{"formula": "Ni2Ir8V", "sg": "P-1, no. 2", "xc": "HSE06 hybrid DFT", "average DOS within approximately ±0.4 eV of the Fermi level [states/eV per atom]": 0.691}
{"formula": "InCd3Ir2Sr4", "sg": "Cm, no. 8", "xc": "r2SCAN meta-GGA", "average DOS within approximately ±0.4 eV of the Fermi level [states/eV per atom]": 0.561, "enthalpy of mixing ΔH_mix from the C2/m end members Sr2IrCd2 and Sr2IrIn2 [meV atom⁻¹]": -3.343}
{"formula": "Al3PdTa2", "sg": "P6_3/mmc, no. 194", "xc": "HISS", "average DOS within approximately ±0.4 eV of the Fermi level [states/eV per atom]": 0.283}
{"formula": "Pd9ZrHf2", "sg": "P4/mmm, no. 123", "case": "point defect Vac_Pd^{×} (site 4 of 4), cell size N_atoms = 24", "xc": "r2SCAN+SOC", "remark": "doubtful: the average over energy may be far from the value at the Fermi level itself, and can even change the other way", "average DOS within approximately ±0.4 eV of the Fermi level [states/eV per atom]": 0.414}
{"formula": "Pd9MnSc2", "sg": "P4/mmm, no. 123", "xc": "r2SCAN meta-GGA", "average DOS within approximately ±0.4 eV of the Fermi level [states/eV per atom]": 0.709, "DOS spin polarization near EF [%]": -2.51, "maximum local spin moment [Bohr magnetons]": 4.298}
{"formula": "ordered TiTa0.75Nb0.25C2", "sg": "C2/m, no. 12", "xc": "SCAN+rVV10", "average DOS within approximately ±0.4 eV of the Fermi level [states/eV per atom]": 0.289}
{"formula": "InBa2Te4", "sg": "P2_1/m, no. 11", "xc": "BEEF-vdW", "remark": "doubtful: the k-points may have missed a band edge, or a crossing of bands", "average DOS within approximately ±0.4 eV of the Fermi level [states/eV per atom]": 0.041}
{"formula": "TaVMo6", "sg": "P4/mmm", "case": "neutral V-on-Mo antisite (site 1 of 3), 32-atom cell", "xc": "HSE06 hybrid DFT", "average DOS within approximately ±0.4 eV of the Fermi level [states/eV per atom]": 0.423}
{"formula": "Pt3Ti2Hf3", "sg": "P6_3/mcm, no. 193", "xc": "r2SCAN meta-GGA", "average DOS within approximately ±0.4 eV of the Fermi level [states/eV per atom]": 0.803}
{"formula": "L12 Fe3Ge", "xc": "DFT (PBEsol)", "average DOS within approximately ±0.4 eV of the Fermi level [states/eV per atom]": 0.932, "DOS spin polarization near EF [%]": -52.20, "maximum local spin moment [Bohr magnetons]": 2.142, "experiment": "ordered moment = 2.2 μB (for Fe, by magnetisation measurements)"}
{"formula": "Al3Ag7", "sg": "P-1, no. 2", "case": "point defect Zn_Al (next to 12 Ag), sublattice concentration 1/9", "xc": "DFT (PBEsol)", "average DOS within approximately ±0.4 eV of the Fermi level [states/eV per atom]": 0.271}
{"formula": "NiZr2Si3", "sg": "Fmmm, no. 69", "case": "point defect Ti_Zr (next to 2 Ni and 10 Si), sublattice concentration 1/8", "xc": "OFR2", "average DOS within approximately ±0.4 eV of the Fermi level [states/eV per atom]": 0.308}
{"formula": "InPt2Ba", "sg": "P6_3/mmc, no. 194", "case": "point defect Rb_Ba, sublattice concentration 1/8", "xc": "r2SCAN+SOC", "average DOS within approximately ±0.4 eV of the Fermi level [states/eV per atom]": 0.401}
{"formula": "MoAs", "sg": "P-6m2, no. 187", "xc": "DFT (PBEsol)", "average DOS within approximately ±0.4 eV of the Fermi level [states/eV per atom]": 0.465}
{"formula": "ZrS", "sg": "P4/nmm, no. 129", "xc": "r2SCAN+D3(BJ)", "average DOS within approximately ±0.4 eV of the Fermi level [states/eV per atom]": 0.566}
{"formula": "α-AuTi", "xc": "mBEEF", "average DOS within approximately ±0.4 eV of the Fermi level [states/eV per atom]": 0.542}
{"formula": "Pd2YSi2", "sg": "I4/mmm, no. 139", "case": "point defect Pt_Pd, x_Pt = 10%", "xc": "HSE06 hybrid DFT", "average DOS within approximately ±0.4 eV of the Fermi level [states/eV per atom]": 0.364}
{"formula": "ZrRh3Ge2", "sg": "P63/mmc", "case": "neutral O interstitial, 36-atom cell", "xc": "r2SCAN meta-GGA", "average DOS within approximately ±0.4 eV of the Fermi level [states/eV per atom]": 0.329}
{"formula": "MgPt3", "sg": "I4/mmm", "xc": "HSE06 hybrid DFT", "average DOS within approximately ±0.4 eV of the Fermi level [states/eV per atom]": 0.500}
{"formula": "V5Ba5O14", "sg": "P-3m1, no. 164", "xc": "r2SCAN meta-GGA", "average DOS within approximately ±0.4 eV of the Fermi level [states/eV per atom]": 0.264, "DOS spin polarization near EF [%]": 96.57, "maximum local spin moment [Bohr magnetons]": 1.770}
{"formula": "ZrFeAs2", "sg": "P4/nmm, no. 129", "case": "point defect As_i^{×}, cell size N_atoms = 32", "xc": "HSE06 hybrid DFT", "average DOS within approximately ±0.4 eV of the Fermi level [states/eV per atom]": 0.294}
{"formula": "Co2IrV2", "sg": "P4/mbm, no. 127", "xc": "SCAN+rVV10", "average DOS within approximately ±0.4 eV of the Fermi level [states/eV per atom]": 0.857}
{"formula": "ordered Sr0.25Ca0.75Ag2Al2", "sg": "I4mm, no. 107", "xc": "HISS", "average DOS within approximately ±0.4 eV of the Fermi level [states/eV per atom]": 0.409, "enthalpy of mixing ΔH_mix from the P4/nmm end members SrAg2Al2 and CaAg2Al2 [meV atom⁻¹]": 0.244}
{"formula": "rutile VO2", "sg": "P4_2/mnm, no. 136", "xc": "HSE06 hybrid DFT", "remark": "doubtful: the average over energy may be far from the value at the Fermi level itself, and can even change the other way", "average DOS within approximately ±0.4 eV of the Fermi level [states/eV per atom]": 0.029}